DFT results

Calculations on CrHf4Ti [Amm2] with WC (remark: doubtful: it includes the strain energy of another functional's geometry) yield a formation enthalpy of 0.12 eV atom⁻¹. With SevenNet-l3i5 (machine-learned potential), we obtain for Cs2KCrBrCl5 [I4mm] a formation enthalpy of -1.69 eV atom⁻¹. With DFT (r2SCAN), we obtain for Al2As3In4Sb3 [P-4m2] a formation enthalpy of -0.32 eV atom⁻¹. Calculations on Ni7W [Fm-3m] with OFR2 (remark: doubtful: it includes the strain energy of another functional's geometry) yield a formation enthalpy of 0.02 eV atom⁻¹. With DFT (r2SCAN), we obtain for Ag2CaLi2Sb2 [R-3m] a formation enthalpy of -0.65 eV atom⁻¹. Calculations on Ga2MnO8Sb [Cmmm] with DFT (r2SCAN) yield a formation enthalpy of -1.75 eV atom⁻¹. With MS-PBEl, we obtain for Hf2Te6Ti [C2/m] (remark: doubtful: it includes the strain energy of another functional's geometry) a formation enthalpy of -0.79 eV atom⁻¹. Calculations on MgPo4Zn3 [P-43m] with DFT (r2SCAN) yield a formation enthalpy of -0.41 eV atom⁻¹. With DFT (PBEsol), we obtain for MgSb2Sn2 [Cmc2_1] a formation enthalpy of -0.08 eV atom⁻¹. With PET-OMat-S (machine-learned potential), we obtain for Sc4GaC2Bi [P-6m2] a formation enthalpy of -0.62 eV atom⁻¹. With hybrid DFT (HSE06), we obtain for Sr2Al2O5 [P4/mmm] (remark: doubtful: it includes the strain energy of another functional's geometry) a formation enthalpy of -3.02 eV atom⁻¹. With DFT (LDA), we obtain for GaPd9Sc2 [P4/mmm] (remark: doubtful: it includes the strain energy of another functional's geometry) a formation enthalpy of -0.75 eV atom⁻¹. Calculations on AgAl2CuS2Te2 [C2] (P1 order with 50% unlike pairs) with PBEsol+D3(BJ) (remark: doubtful: it includes the strain energy of another functional's geometry) yield a formation enthalpy of -0.45 eV atom⁻¹. Calculations on PtRu5W2 [Amm2] with hybrid DFT (HSE06) yield a formation enthalpy of -0.22 eV atom⁻¹. Calculations on Ca2ZrPt7P3 [I-4m2] with DFT (PBEsol) yield a formation enthalpy of -1.05 eV atom⁻¹. Calculations on Cu5GeSn [P4/mmm] with DFT (r2SCAN) yield a formation enthalpy of 0.07 eV atom⁻¹. With r2SCAN+rVV10, we obtain for PbSnTe2 [P1] (remark: doubtful: it includes the strain energy of another functional's geometry) a formation enthalpy of -0.35 eV atom⁻¹. Calculations on CuO6Pb2W [C2/m] with DFT (r2SCAN) yield a formation enthalpy of -1.60 eV atom⁻¹. With DFT (LDA), we obtain for FeNi [Pm-3m] a formation enthalpy of 0.13 eV atom⁻¹. With DFT (r2SCAN), we obtain for AsCuGa2Se2 [I-4m2] a formation enthalpy of -0.53 eV atom⁻¹. With DFT (r2SCAN), we obtain for Al4PAsSb2 [I-42m] a formation enthalpy of -0.42 eV atom⁻¹. Calculations on AlCrRh4Ga2 [P4/mmm] with r2SCAN+rVV10 yield a formation enthalpy of -0.73 eV atom⁻¹. Calculations on IrNbO6Pb2 [Fm-3m] with DFT (r2SCAN) yield a formation enthalpy of -1.72 eV atom⁻¹. When PbV2O6 (Pnma) is measured, the formation enthalpy is -1842 kJ/mol (room-temperature solution calorimetry). Calculations on PbV2O6 (lead metavanadate) [P-31m] with DFT (r2SCAN) yield a formation enthalpy of -2.28 eV atom⁻¹.